First-principles data

1. tetrataenite (NiFe), -2% biaxial strain in the (001) plane: DFT-PBE density of electronic states g(E) within roughly 0.2 eV on either side of the Fermi level 0.616 states/eV per atom, average electron speed at the Fermi level 4.762 10⁵ m/s, spin polarization ratio near the Fermi energy -43.60 %, largest single-site spin moment (m<sub>max</sub>) 2.785 μB, strain energy per atom 9.305 meV/atom, average in-plane stress (σ<sub>xx</sub> + σ<sub>yy</sub>)/2 (tensile > 0) -6.769 GPa [measured: unstrained Fe0.5Ni0.5 (alloy, Fm-3m): ordered moment 2.6 μB (for Fe, neutron diffraction and magnetometry)]
2. In<sub>5</sub>GaTe<sub>2</sub>Se<sub>4</sub>, freestanding sheet, +1.5% biaxial strain in its plane: LAK (remark: doubtful) ionization potential 6.0 eV
3. monoclinic MgGeO<sub>3</sub> (No. 12), +1.5% uniaxial strain along [100]: GLLB-SC (remark: doubtful) harmonic mean of the directional hole effective masses 3.628 m_0
4. diamond cubic Sn: DFT-PBE mean atomic volume 37 Å^3/atom [measured: volume 34.19 Å³/atom (diffraction)]